Simulation summary

Task: estimate the PBEsol result for spinel CoV2O4 (remark: doubtful).
Answer: length of lattice vector a 8.238 angstrom
Measurements on it find a = 8.384 Å (powder XRD).

Q: What does PBE give for Sr4PdPb (space group Pmn21)?
A: The length of lattice vector a is 5.344 angstrom, the unit-cell parameter b is 8.324 angstrom, the cell parameter along the c axis is 10.06 angstrom, the D_calc is 4.931 g/cm3, the average nearest-neighbor distance is 3.250 angstrom and the shortest interatomic distance is 3.110 angstrom.